Calculated properties

Compound & Symmetry & Case & Theory & Remark & Result & experimental value \\
\hline
Mg2Br3F & - & sheet & PBE0@PBE & doubtful & electron affinity 3.1 eV & - \\
Ba$_3$GeSe$_4$ & Pm-3m, cubic & - & DFT-PBEsol & - & modulus of rigidity (Hill average) 22.05 GPa; aggregate Young's modulus Y (VRH) 56.52 GPa; elastic tensor component C$_{11}$ 102.0 GPa; elastic tensor component C$_{12}$ 13.81 GPa; elastic tensor component C$_{44}$ 13.32 GPa & - \\
CaF2-type CoSi$_2$ & - & - & SevenNet-0 (machine-learned potential) & without LO-TO splitting & highest optical phonon frequency at Γ 319 cm^-1 & - \\
Ru2Pt & C2/c & - & DFT-r2SCAN & - & average DOS within approximately ±0.2 eV of the Fermi level 1.007 states/eV per atom & - \\
rock-salt ZnTe & Fm-3m & - & DFT-r2SCAN & - & average DOS within approximately ±0.2 eV of the Fermi level 0.431 states/eV per atom; ⟨v$_F$⟩ 6.223 10⁵ m/s & - \\
Sc$_2$TaNbO$_8$ & I-4, tetragonal & (001) plane strained biaxially by -3% & DFT-r2SCAN & - & strain perpendicular to the (001) plane 1.963 % & - \\
MgZn$_4$O$_5$ & R-3m, rhombohedral & strained +3.38% in shear between [0001] and [11-20] & PBE+D3(BJ) & - & conduction-band effective mass 0.21 m₀ & - \\
rutile MgF$_2$ & - & (001) plane strained biaxially by -1% & DFT-PBE & - & strain perpendicular to the (001) plane 0.637 % & - \\
InAlS$_3$ & Cm, monoclinic & uniaxially strained by -3% along [010], zero transverse strain & TASK & - & direction-averaged hole mass m$_h$ (harmonic mean) 0.617 m₀ & - \\
HfTi$_2$VS$_8$ & Pmmm, orthorhombic & (100) plane strained biaxially by +1% & DFT-PBE & - & magnetic moment per atom 0.1 μB per atom & - \\
HfAlB$_4$ & Pmmm, orthorhombic & - & r²SCAN+rVV10 & - & average DOS within approximately ±0.2 eV of the Fermi level 0.133 states/eV per atom & - \\
Li2AlGa2As & P3m1 & - & PET-OMat-S (machine-learned potential) & - & average volume per atom 18 Å³/atom & - \\
Cd2SbTaAs4 & Pmm2 & - & DFT-r2SCAN & without LO-TO splitting & highest optical phonon frequency at Γ 271 cm^-1 & - \\
CoNiO$_2$ & P2/m, monoclinic & (001) plane strained biaxially by +1.2% & DFT (LDA) & - & length of lattice vector a 3.036 Å; lattice constant b 2.798 Å; cell length c 4.055 Å; crystal density 7.212 g/cm3; mean NN distance 2.028 Å; minimum first-shell coordination distance d$_{min}$ of Co 2.028 Å & - \\
TaW$_2$ & Fmmm, orthorhombic & ε_[010] = +0.75%, uniaxial & DFT-PBE & - & maximum distance from Ta to its first-shell neighbors 2.811 Å; mean ε$_{trans}$ -0.240 % & - \\
CsInOS & Pmm2, orthorhombic & - & DFT-PBE & - & length of lattice vector a 3.661 Å; lattice constant b 4.146 Å; cell length c 7.341 Å; crystal density 4.409 g/cm3; mean NN distance 2.415 Å & - \\
Mn$_3$Pd$_2$BiSb & Fd-3m, cubic & - & DFT-PBE & - & magnetic moment per atom 0.0 μB per atom & - \\
NbPBr & P-6m2, hexagonal & (0001) plane strained biaxially by -1.5% & rSCAN & - & average DOS within approximately ±0.4 eV of the Fermi level 0.604 states/eV per atom & - \\
Cu$_3$Al$_3$N$_2$F$_6$ & P-4m2, tetragonal & - & DFT-PBE & - & average volume per atom 11 Å³/atom & - \\
HfTi$_3$Si$_8$ & C222, orthorhombic & - & DFT (LDA) & doubtful: it includes the strain energy of another functional's geometry & enthalpy of formation -0.6 eV atom⁻¹ & - \\
alpha-MnTe & P6$_3$/mmc, hexagonal & AFM, alternating (0001) planes & DFT-PBE & - & length of lattice vector a 4.099 Å; cell length c 6.447 Å; crystal density 6.463 g/cm3; mean NN distance 2.863 Å & MnTe (hP4, P63/mmc): a = 4.14 Å; MnTe (hexagonal, P63/mmc): density 6 g/cm³ (298 K) \\
TiSiO$_4$ & I4$_1$md, tetragonal & (100) plane strained biaxially by -0.75% & rigid-ion Morse (force field) & - & average volume per atom 9 Å³/atom & - \\
WP & P6$_3$mc, hexagonal & - & PET-MAD-S 1.6 (machine-learned potential) & - & elastic tensor component C$_{44}$ 2.20 GPa; ν$_{VRH}$ 0.437 & - \\
vacancy-ordered double perovskite Cs$_2$TeCl$_6$ & - & ε_[110] = -0.8%, uniaxial & PET-MAD-S 1.6 (machine-learned potential) & - & average volume per atom 32 Å³/atom & unstrained Cs2TeCl6 (Fm-3m): volume 31.65 Å³/atom (diffraction) \\
Re$_2$SSe$_3$ & P-3m1, trigonal & - & PBE+D3(BJ) & - & average volume per atom 18 Å³/atom & - \\
Y2Ge2O5 & P-3m1 & - & HSE06@PBE & - & calculated direct gap E$_g$,dir 1.842 eV & - \\
WZr3Te8 & Imm2 & - & PET-OMAD-S (machine-learned potential) & doubtful: it includes the strain energy of another functional's geometry & enthalpy of formation -0.6 eV atom⁻¹ & - \\
TaNbN2 & P4/mmm & - & DFT-PBE & - & frequency of the lowest Γ-point optical mode (negative values denote imaginary frequencies) -301.0 cm^-1 & - \\
MgZnO$_2$ & Cm, monoclinic & ε_[100] = +0.75%, uniaxial & DFT (LDA) & - & average volume per atom 12 Å³/atom & - \\
Pb$_3$C$_2$Ge & P3m1, trigonal & (0001) plane strained biaxially by -0.75% & WC & - & average DOS within approximately ±0.2 eV of the Fermi level 0.252 states/eV per atom & - \\
CdAl$_2$SnO$_6$ & P-3m1, trigonal & - & r²SCAN+D3(BJ) & - & enthalpy of formation -2.3 eV atom⁻¹ & - \\
NiAl$_4$ & C2/m, monoclinic & at 15 GPa & DFT-PBE & - & average volume per atom 13 Å³/atom & - \\